CuMnO2 [P-1], at p = 1.5 GPa by r2SCAN meta-GGA → directionally averaged hole effective mass (harmonic mean) 2.054 m0, maximum local spin moment 3.690 Bohr magnetons [expt.: CuMnO2 (triclinic low-temperature crednerite (C-1 setting), P-1) at ambient pressure: ordered moment = 3.03 μB (for Mn, 4 K, neutron powder diffraction)]